Calculated properties

At the GGA-PBE level, ordered InAs₀.₅Sb₀.₅ in P-4m2 shows a cell volume per atom of 32.7 Å3/atom. At the LDA level, ordered AlP₀.₅Sb₀.₅ in R3m (-2.4% (11-20) biaxial strain) shows an E_strain of 12.33 meV per atom and an average in-plane stress (tensile positive) of -3.425 GPa. At the GFN1-xTB (tight binding) level, Mo₃ReS₈ in Pmm2 (biaxially strained by -3% in the (010) plane, cell otherwise fixed) (remark: doubtful: it relaxed to a cell whose proportions differ from the given one's by over 8%) shows a computed VBM–CBM gap of 0.00 eV. At the GGA-PBEsol level, Na₄MnN₂S in P4/mmm (under an applied pressure of 6 GPa) shows a cell volume per atom of 13.9 Å3/atom. At the GGA-PBEsol level, FeCoPdCu in Pmmm (-1.5% (001) biaxial strain) shows an a-axis lattice constant of 3.431 Å, a unit cell dimension b of 3.585 Å, a lattice parameter c of 3.872 Å, a mass density of 9.931 g/cc, a nearest-neighbor distance averaged over all atoms of 2.481 Å and a shortest Pd nearest-neighbour distance of 2.481 Å. At the HSE level, NbP in I4₁md (+3% (110) biaxial strain) (remark: doubtful: the step to a band edge, which was taken from another method's bands, may not hold here) shows a computed VBM–CBM gap of 0.00 eV. Experiment gives unstrained NbP (I41md) a band gap of 0 eV (a metal, no gap). At the LDA level, HfSnO₄ in P-4m2 shows a computed smallest valence-to-conduction band gap at the same k-point of 1.884 eV. At the r²SCAN level, ordered GeZr₀.₅Ti₀.₅O₃ in Amm2 shows a cell volume per atom of 13.3 Å3/atom. According to GGA-PBEsol, TiAl₃O₆ in R3 has a mass density of 4.107 g/cc, a nearest-neighbor distance averaged over all atoms of 1.882 Å, an a-axis lattice constant of 4.877 Å, a lattice parameter c of 13.24 Å and a ⟨d⟩ from the Ti site to its 6 NNs of 2.041 Å. According to B3LYP, Ba2SrTi3O9 in Pm (+2.4% biaxial strain in the (001) plane, other dimensions held) has a computed VBM–CBM gap of 3.84 eV. According to rigid-ion Morse (force field), ordered Ba₀.₅Sr₀.₅TiO₃ in Pm (+3% strain along [100], no Poisson relaxation) (remark: doubtful) has an E_strain of 7.559 meV per atom and a σ (uniaxial, tension positive) of 6.163 GPa. According to GGA-PBEsol, CsCu₃S₂ in C2/m has a cell volume per atom of 18.8 Å3/atom. At the PET-OMat-S (machine-learned potential) level, hcp Cd in P6₃/mmc (under an applied pressure of 4 GPa) (remark: without LO-TO splitting) shows a maximum zone-center phonon frequency (no LO-TO splitting) of 146 cm⁻¹. At the WC level, InAlO₃ in R32 (remark: doubtful) shows a hole conductivity effective mass (directional harmonic mean) of 1.817 m0. According to GGA-PBEsol, Mo₆SnS₈ in R-3 (+1.6% [0001] uniaxial strain) has an E_strain of 2.411 meV per atom and a σ (uniaxial, tension positive) of 2.726 GPa. According to SevenNet-0 (machine-learned potential), TaW₂Mo in P2/m (-2% [010] uniaxial strain) has a cell volume per atom of 16.6 Å3/atom.